Simulation summary

At the DFT-HSE06 level, Cd2SeTe (P3m1) shows a calculated minimum direct energy gap of 1.043 eV.
At the HSE12s level, Ba2Sr2SiGe (P-4m2, tetragonal) shows a calculated minimum direct energy gap of 0.450 eV.
According to r2SCAN0, chalcopyrite silver aluminum selenide (-0.8% uniaxial strain parallel to [110]) has a calculated minimum direct energy gap of 3.290 eV and a median energy of optical transitions of 7.595 eV. When unstrained AgAlSe2 (chalcopyrite, I-42d) is measured, the band gap is 2.55 eV.
According to DFT-HSE06, AlSiSbN4 (R3) has a calculated minimum direct energy gap of 3.323 eV and a mh* (harmonic average over directions) of 1.605 mₑ.
According to DFT-HSE06, YAlN2 (C2/m, monoclinic) has a calculated minimum direct energy gap of 2.651 eV.
According to r2SCAN+D3(BJ), AsOFCl2 (P21/c, monoclinic) (lattice parameters set to POFCl2 values) has a calculated minimum direct energy gap of 3.703 eV.
According to DFT-PBEsol, CdHfN2 (P3m1, trigonal) has a calculated minimum direct energy gap of 1.141 eV.
According to OFR2, C18H10Cl2O2S2 (P-1, triclinic) (at a pressure of 4.5 GPa) has a calculated minimum direct energy gap of 1.191 eV. As measured, C18H10Cl2O2S2 (P-1) at ambient pressure has an optical gap of 2.08 eV (295 K, optical spectroscopy).